Compound  Space group  System  experiment  Functional  Atomic volume [A^3/atom]
Rb$_{2}$KTeH  P4/mmm  -  -  SG4  33.0
gamma-CsPbI$_{3}$  -  -1.6% axial strain in the [100] direction  unstrained CsPbI3 (Pnma): volume = 47.46 Å³/atom (295 K, diffraction)  HSE06 hybrid DFT  47.3
Sn$_{4}$S$_{6}$TeSe  Pm  -  -  SCAN+rVV10  24.9
RhIrAl$_{2}$  Fm$\bar{3}$m  -  -  DFT-LDA  13.1